DFT results

Q: What does HSE06+D3 give for tetragonal Na3PS4 (P-421c)?
A: The enthalpy of formation is -1.07 eV/atom.

Q: What does PBE give for ferroelectric LiNbO3 (R3c)?
A: The enthalpy of formation is -2.57 eV/atom.
When it is measured, the formation enthalpy is -1342 kJ/mol (rhombohedral, powder, 298 K, oxide melt solution calorimetry with thermochemical cycle).

Q: What does optB86b-vdW give for rock-salt VN (Fm-3m)?
A: The enthalpy of formation is -1.19 eV/atom.
In experiments on it, the formation enthalpy is -217.2 kJ/mol (298 K).

Q: What does r2SCAN0 give for thulium nickel borocarbide (TmNi2B2C) (#139)?
A: The enthalpy of formation is -0.48 eV/atom.

Q: What does B3LYP give for bismuth telluroiodide (BiTeI) (#156) (remark: it relaxed far from the starting structure)?
A: The enthalpy of formation is -0.39 eV/atom.
As measured, it has a formation enthalpy of -82.58 kJ/mol, or -0.2853 eV/atom (298 K, EMF data of Aliev and Babanly 2008).

Task: estimate the optB88-vdW result for rutile zinc fluoride (#136).
Answer: enthalpy of formation -2.48 eV/atom
Measurements on it find a formation enthalpy of -764.4 kJ/mol, or -2.641 eV/atom (298 K, fluorine bomb calorimetry).

Q: What does revPBE give for Mn5Si3-type Y5Si3?
A: The enthalpy of formation is -0.72 eV/atom.

Q: What does BEEF-vdW give for CaZn2N2 (#164)?
A: The enthalpy of formation is -0.35 eV/atom.

Q: What does r2SCAN+rVV10 give for AlB2-type niobium diboride (#191)?
A: The enthalpy of formation is -0.77 eV/atom.
Experiment gives it a formation enthalpy of -60 kcal/mol (298 K).

Q: What does r2SCAN-L give for vysotskite (PdS) (P42/m)?
A: The enthalpy of formation is -0.44 eV/atom.
When it is measured, the formation enthalpy is -75 kJ/mol.

Q: What does r²SCAN give for tetragonal barium tungstate?
A: The enthalpy of formation is -2.88 eV/atom.
When BaWO4 (I41/a) is measured, the formation enthalpy is -407.7 kcal/mol (298 K).

Task: estimate the HSE06 result for spinel tin nitride.
Answer: enthalpy of formation 0.22 eV/atom